Simulation summary

When ScGe2SbS5 in No. 156 is calculated with rev-vdW-DF2, the computed minimum direct energy gap is 0.878 eV.
We ran HSE06 on GaInSeTe in No. 160 (remark: doubtful: the step to a band edge, which was taken from another method's bands, may not hold here) and found that its computed minimum direct energy gap is 0.463 eV.
When the (100) surface plane of ordered GaP0.8As0.2 in No. 44 (5.9 Å thick layer) is calculated with PW91, the computed minimum direct energy gap is 0.743 eV. Experimentally, GaP0.8As0.2 (alloy, F-43m) has a smallest direct gap of 2.44 eV (polycrystal, 1e+17 carriers per cm³, 300 K, electroreflectance).
When the (100) surface plane of hafnium germanate in No. 65 (6.5 Å thick layer) is calculated with optB88-vdW, the computed minimum direct energy gap is 1.642 eV.
We ran PBE on the (110) surface plane of Si2CGe in No. 26 (6.0 Å thick layer) and found that its computed minimum direct energy gap is 0.435 eV.
When ordered GeS0.5Se0.5 in No. 26 is calculated with rev-vdW-DF2, the computed minimum direct energy gap is 1.111 eV. As measured, GeS0.5Se0.5 (alloy, Pnma) has a smallest direct gap of 1.38 eV (polarised absorption and photoreflectance).
When the (11-20) surface of HgZnSeTe in R3m (4.4 Å film) is calculated with HSE06, the computed minimum direct energy gap is 2.521 eV.
We ran PW91 on B1 zinc(II) oxide and found that its computed minimum direct energy gap is 2.015 eV. Measurements on ZnO (P63mc) find a band gap of 3.2 eV (bulk).
When the (11-20) surface plane of ordered Hg0.5Zn0.5Te in No. 156 (9.0 Å thick layer) is calculated with HSEsol, the computed minimum direct energy gap is 1.828 eV.
When the (11-20) surface plane of SnPbSSe in No. 160 (6.3 Å thick layer) is calculated with PBE0@PBE, the computed minimum direct energy gap is 1.715 eV.
When the (11-20) surface plane of ferroelectric LN (5.1 Å thick layer) is calculated with HSE06@PBE, the computed minimum direct energy gap is 5.504 eV. Measurements on bulk LiNbO3 (R3c) find a smallest direct gap of 4.12 eV (optical absorption).
When the (110) surface plane of LaSO in No. 64 (8.0 Å thick layer) is calculated with HSE06+D3(BJ), the computed minimum direct energy gap is 3.013 eV.